DFT results

At the DFT (PBEsol) level, hexagonal Zr<sub>2</sub>SrBaS<sub>6</sub> (space group #187) (external pressure of 2 GPa) shows a change in volume of -3.810 %.
At the PBE+D3 level, monoclinic ZnMg<sub>5</sub>O<sub>6</sub> (space group #12) (-1.2% (001) biaxial strain) (remark: doubtful) shows a hole mass (harmonic mean over directions) of 1.605 m_e.
At the WC level, trigonal InZnNiSb (space group #156) (+1.5% (0001) biaxial strain) shows a density of states within about 0.2 eV of the Fermi level of 0.403 states/eV per atom and a mean Fermi velocity of 7.539 10⁵ m/s.
At the DFT (PBE) level, orthorhombic Sn<sub>5</sub>CoRh<sub>2</sub>Y<sub>2</sub> (space group #36) shows a volume of 20.9 Å³ per atom.
At the DFT (PBE) level, rhombohedral Pb<sub>2</sub>AuNi<sub>6</sub>Cs<sub>4</sub> (space group #166) shows a largest spin moment on one atom of 0.620 μB.
At the PET-OMAD-S (machine-learned potential) level, trigonal Al<sub>3</sub>Ga<sub>3</sub>PSb<sub>5</sub> (space group #156) shows a volume of 27.4 Å³ per atom.
According to DFT-LDA, Ge2SiC (space group P3m1) (+3% biaxial strain in the (0001) plane, other dimensions held) (remark: doubtful) has a density of states within about 0.2 eV of the Fermi level of 0.135 states/eV per atom.
According to PET-OMAD-S (machine-learned potential), rhombohedral GeSi<sub>9</sub> (space group #160) has a volume of 20.3 Å³ per atom.
At the DFT (PBEsol) level, trigonal AlGa<sub>2</sub>In<sub>3</sub>N<sub>6</sub> (space group #156) (+3% [11-20]/[1-100] shear strain) shows an energy relative to the unstrained cell of 2.693 meV/atom and a shear stress of 2.201 GPa.
According to PW91, tetragonal CdPb<sub>2</sub>SeTe<sub>2</sub> (space group #107) (remark: doubtful) has a density of states within about 0.2 eV of the Fermi level of 0.060 states/eV per atom.
At the rev-vdW-DF2 level, SnMgO2 (space group Imma) (+1% biaxial strain in the (001) plane) shows a volume of 17.0 Å³ per atom.
Measurements on unstrained Al4C3 (R-3m) find a band gap of 3.0 eV (approximate value). According to DFT (PBEsol), rhombohedral Al<sub>4</sub>C<sub>3</sub> (+1% [0001] uniaxial strain) has a calculated band gap of 1.23 eV.
At the DFT-LDA level, hexagonal CoAs<sub>6</sub>Te<sub>2</sub> (space group #189) (remark: without LO-TO splitting) shows a highest zone-center phonon of 186 cm⁻¹.
According to DFT (PBE), Y2AlGaN4 (space group Pm) has a mean distance from the Y site to its 4 nearest neighbours of 2.266 Å.
As measured, HfO2 (monoclinic, P21/c) has a smallest direct gap of 5.61 eV (powder, 300 K, diffuse reflectance). At the rSCAN level, tetragonal HfO<sub>2</sub> shows a calculated smallest direct gap of 5.365 eV.
According to optB88-vdW, a two-dimensional (2D) nanosheet of MoTiTe<sub>4</sub> (constrained to the WMoTe<sub>4</sub> lattice) has a density of states within about 0.2 eV of the Fermi level of 0.807 states/eV per atom.
At the PET-OMat-S (machine-learned potential) level, InAl2Bi3 (space group P3m1) shows a formation energy of 0.09 eV per atom.
According to DFT (PBEsol), RhCuAl4 (space group P4/mmm) (at 6 GPa) has a change in volume of -4.812 %.
At the PBE+D3(BJ) level, Mo3WSe8 (space group Pmm2) (-0.75% biaxial strain in the (010) plane) shows a longest distance from Se to its first shell of neighbours of 2.528 Å and a strain normal to the (010) plane of 0.310 %.
At the SevenNet-0 (machine-learned potential) level, orthorhombic SnTiPb<sub>2</sub>O<sub>6</sub> (space group #25) (-2.4% (001) biaxial strain) (remark: doubtful: it relaxed to a cell whose proportions differ from the given one's by over 8%) shows a volume of 15.1 Å³ per atom.
According to SevenNet-l3i5 (machine-learned potential), Ga3AlO6 (space group Cm) (at 6 GPa) has a volume of 10.2 Å³ per atom.
At the PBE+D3(BJ) level, orthorhombic ZnSn<sub>2</sub>O<sub>3</sub> (space group #35) (external pressure of 3 GPa) shows a volume of 15.6 Å³ per atom.
According to SevenNet-l3i5 (machine-learned potential), filled skutterudite Fe<sub>4</sub>NaSb<sub>12</sub> (+1.5% (001) biaxial strain) has a volume of 23.4 Å³ per atom.
According to PBE+D3, trigonal MgGeN<sub>2</sub> (space group #156) (+1.6% [0001] uniaxial strain) has a volume of 12.2 Å³ per atom.
At the PET-OMAD-S (machine-learned potential) level, Ti2W2AlC3 (space group P3m1) (-2% uniaxial strain along [0001]) shows an energy relative to the unstrained cell of 4.048 meV/atom and a uniaxial stress, positive in tension of -5.431 GPa.
According to DFT-LDA, monoclinic Nb<sub>3</sub>TaC<sub>2</sub>N<sub>2</sub> (space group #8) (+1% [010] uniaxial strain) has a density of states within about 0.2 eV of the Fermi level of 0.426 states/eV per atom, an energy relative to the unstrained cell of 0.490 meV/atom and a uniaxial stress, positive in tension of 1.183 GPa.
At the DFT-LDA level, CoNiSi (space group P63/mmc) shows a magnetic moment of 0.00 μB per atom.
At the DFT (r2SCAN) level, rhombohedral Mn<sub>2</sub>Ba<sub>3</sub>O<sub>8</sub> (space group #166) shows a magnetic moment of 0.31 μB per atom.
In the lab, VTaO5 (Pnma) at ambient pressure shows a volume of 16.19 Å³/atom (diffraction). According to DFT (PBEsol), tetragonal VTaO<sub>5</sub> (space group #107) (external pressure of 10 GPa) has a volume of 15.9 Å³ per atom.
At the DFT (PBEsol) level, hexagonal Al<sub>2</sub>Nb (space group #191) shows a calculated band gap of 0.00 eV.
At the PET-MAD-S 1.6 (machine-learned potential) level, Sr2NbTiO6 (space group P4/mmm) (-0.8% uniaxial strain along [001]) shows a volume of 12.5 Å³ per atom.
At the DFT (r2SCAN) level, monoclinic Al<sub>2</sub>GaInP<sub>4</sub> (space group #6) (+1.5% uniaxial deformation along [010], cell otherwise fixed) shows an electron effective mass of 0.29 electron masses.